Computed values

Compound, Space group, Case, Functional, Result, expt.
SnCuPd2, "P4/mmm, #123", -, PET-OMat-S (machine-learned potential), formation energy per atom -0.38 eV/atom, -
cubic perovskite SrSiO3, -, pressurized to 10 GPa, TPSSh, volume per atom 9.4 Å^3/atom, "SrSiO3 (C2/c) at ambient pressure: volume 14.92 Å³/atom (293 K, diffraction)"
MgCaRb2F6, "Fm-3m, #225", pressurized to 1.5 GPa, HSE06, volume per atom 15.2 Å^3/atom, -
Nb2PbO6, "C2/m, #12", -, MACE-MPA-0 (machine-learned potential), compression modulus 91 GPa, -